Computed values

LaCuO₃ in R3̄c, Ra atom occupying a La lattice site, doped with 25% radium
functional: r2SCAN meta-GGA
unit-cell edge length a: 5.528 Å
c-axis lattice parameter: 13.32 Å
⟨d_NN⟩ (dopant site, 9-fold coordination): 2.799 Å
change in cell volume per atom: 2.628 %

VNi4Si3 in P4/mmm
functional: DFT (PBEsol)
unit-cell edge length a: 3.773 Å
c-axis lattice parameter: 6.230 Å
density: 6.927 g/cm3
average nearest-neighbor distance: 2.401 Å
average distance d_avg from Ni to the 14 nearest atoms: 2.607 Å

SrAg₄Zn in P3m1, Y atom occupying a Sr lattice site, substituted fraction x = 1/9
functional: r2SCAN meta-GGA
unit-cell edge length a: 5.717 Å
c-axis lattice parameter: 4.429 Å
⟨d_NN⟩ (dopant site, 18-fold coordination): 3.456 Å
change in cell volume per atom: -0.773 %

ordered Si₀.₅Ge₀.₂₅Sn₀.₂₅ in R3̄m, Sb atom occupying a Si lattice site (next to 3 Ge and 1 Sn), substituted fraction x = 1/16
functional: r2SCAN meta-GGA
unit-cell edge length a: 4.130 Å
c-axis lattice parameter: 40.24 Å
⟨d_NN⟩ (dopant site, 4-fold coordination): 2.728 Å
change in cell volume per atom: 2.019 %

Cu2ZnSnS4 in I-42m, Cr substituting for Cu, 1 in 8
functional: r2SCAN meta-GGA
unit-cell edge length a: 5.424 Å
c-axis lattice parameter: 10.94 Å
⟨d_NN⟩ (dopant site, 4-fold coordination): 2.407 Å
change in cell volume per atom: 1.481 %

A15 V₃Pd, Mn atom occupying a Pd lattice site, substituted fraction x = 1/8
functional: r2SCAN meta-GGA
unit-cell edge length a: 4.763 Å
⟨d_NN⟩ (dopant site, 12-fold coordination): 2.593 Å
change in cell volume per atom: -1.118 %

YCoIn₅ in P4/mmm
functional: r2SCAN meta-GGA
unit-cell edge length a: 4.546 Å
c-axis lattice parameter: 7.450 Å
experimental value: a = 4.551, c = 7.433 Å

Ni₃AgIn₂ in P6̄m2, Si atom occupying an In lattice site (6-fold site), substituted fraction x = 1/12
functional: r2SCAN meta-GGA
unit-cell edge length a: 5.087 Å
c-axis lattice parameter: 4.379 Å
⟨d_NN⟩ (dopant site, 6-fold coordination): 2.403 Å
change in cell volume per atom: -1.364 %

Bi₃Se₄ in R3̄m
functional: r2SCAN+D3(BJ)
unit-cell edge length a: 4.321 Å
c-axis lattice parameter: 37.76 Å
density: 7.692 g/cm3
average nearest-neighbor distance: 2.903 Å
mean layer spacing: 12.59 Å
experimental value: a = 4.22, c = 40.4 Å (diffraction)

WTiMo₂S₈ in P3m1, Cr atom occupying a Mo lattice site (site 1 of 2), substituted fraction x = 1/6
functional: r2SCAN+D3(BJ)
unit-cell edge length a: 3.194 Å
c-axis lattice parameter: 24.49 Å
⟨d_NN⟩ (dopant site, 6-fold coordination): 2.326 Å
change in cell volume per atom: -0.763 %

Al₆P₅Sb in C2
functional: r2SCAN meta-GGA
unit-cell edge length a: 12.49 Å
lattice constant b: 5.588 Å
c-axis lattice parameter: 7.909 Å

Bi₂WO₆ in P4₂/mnm
functional: r2SCAN meta-GGA
unit-cell edge length a: 5.037 Å
c-axis lattice parameter: 10.34 Å

Ba₃Zn₂Sn₂ in C2/m, Hg atom occupying a Zn lattice site, substituted fraction x = 1/8
functional: r2SCAN meta-GGA
unit-cell edge length a: 12.61 Å
lattice constant b: 5.119 Å
c-axis lattice parameter: 8.245 Å
⟨d_NN⟩ (dopant site, 3-fold coordination): 2.999 Å
change in cell volume per atom: 0.571 %

Nb12MoAl3 in Pmmm, Hg substituting for Al (site 1 of 2), 1 in 6
functional: r2SCAN meta-GGA
unit-cell edge length a: 5.192 Å
lattice constant b: 5.217 Å
c-axis lattice parameter: 10.39 Å
⟨d_NN⟩ (dopant site, 12-fold coordination): 2.970 Å
change in cell volume per atom: 0.786 %

MgTi₂O₄ in I4₁/amd
functional: r2SCAN meta-GGA
unit-cell edge length a: 5.978 Å
c-axis lattice parameter: 8.454 Å

Co2Pt2Ni7 in C2/m
functional: r2SCAN meta-GGA
unit-cell edge length a: 7.925 Å
lattice constant b: 3.607 Å
c-axis lattice parameter: 9.239 Å
density: 12.01 g/cm3
average nearest-neighbor distance: 2.446 Å
∠(a, c) of the conventional cell: 105.8 degrees

Co₂Pt₃Cu₃ in R3m
functional: DFT (PBEsol)
unit-cell edge length a: 2.644 Å
c-axis lattice parameter: 50.94 Å

SrPdAgSi₂ in I4̄m2
functional: r2SCAN meta-GGA
unit-cell edge length a: 4.375 Å
c-axis lattice parameter: 10.04 Å

Na₂Pb₂S₃ in P1̄, Sb atom occupying a Pb lattice site, substituted fraction x = 1/10
functional: r2SCAN meta-GGA
unit-cell edge length a: 4.304 Å
lattice constant b: 7.016 Å
c-axis lattice parameter: 7.323 Å
⟨d_NN⟩ (dopant site, 5-fold coordination): 2.872 Å
change in cell volume per atom: -0.896 %

MgZn₂SSe₂ in Imm2, As atom occupying a Se lattice site (next to 4 Zn), substituted fraction x = 1/10
functional: r2SCAN meta-GGA
unit-cell edge length a: 3.940 Å
lattice constant b: 4.030 Å
c-axis lattice parameter: 17.19 Å
⟨d_NN⟩ (dopant site, 4-fold coordination): 2.433 Å
change in cell volume per atom: 0.027 %

Ti₃Zn₃N in Fd3̄m
functional: r2SCAN meta-GGA
unit-cell edge length a: 11.40 Å

La₃Ag₃Zn₈ in C2/m, Hf atom occupying a La lattice site (site 1 of 2), substituted fraction x = 1/6
functional: DFT (PBEsol)
unit-cell edge length a: 9.969 Å
lattice constant b: 13.23 Å
c-axis lattice parameter: 4.458 Å
⟨d_NN⟩ (dopant site, 16-fold coordination): 3.252 Å
change in cell volume per atom: -2.334 %

MgSc₃Ir₂ in P4/mmm, Cd atom occupying a Mg lattice site, substituted fraction x = 1/4
functional: r2SCAN meta-GGA
unit-cell edge length a: 3.135 Å
⟨d_NN⟩ (dopant site, 12-fold coordination): 3.253 Å
change in cell volume per atom: -1.523 %

In5GaAs6 in P3m1, N substituting for As (site 6 of 6), 1 in 18
functional: r2SCAN meta-GGA
unit-cell edge length a: 4.211 Å
c-axis lattice parameter: 20.83 Å
⟨d_NN⟩ (dopant site, 4-fold coordination): 2.232 Å
change in cell volume per atom: -3.295 %